Formula; Space group; Case; experiment; Theory; Result
rock-salt magnesium selenide; -; +1.5% uniaxial strain along [110], other dimensions held; unstrained MgSe (zinc blende, F-43m): band gap = 4.05 eV (300 K); GW (G₀W₀@PBE); calculated minimum direct band gap 3.437 eV
F3 O4 P1 Sn3; R3; -0.5% biaxial strain in the (0001) plane; F3 O4 P1 Sn3 (R3): optical gap = 4.31 eV (at room temperature, by diffuse reflectance, on a powder); HSE06@PBE; calculated band gap 4.86 eV
ordered Hf0.5Ti0.5O2; P2_1; -0.5% uniaxial strain along [100]; -; GGA-PBE; calculated minimum direct band gap 2.583 eV
lithium formate monohydrate (LiCH3O3); -; -0.5% biaxial strain in the (001) plane; -; PBE+D3(BJ); volume per atom 9.5 Å³/atom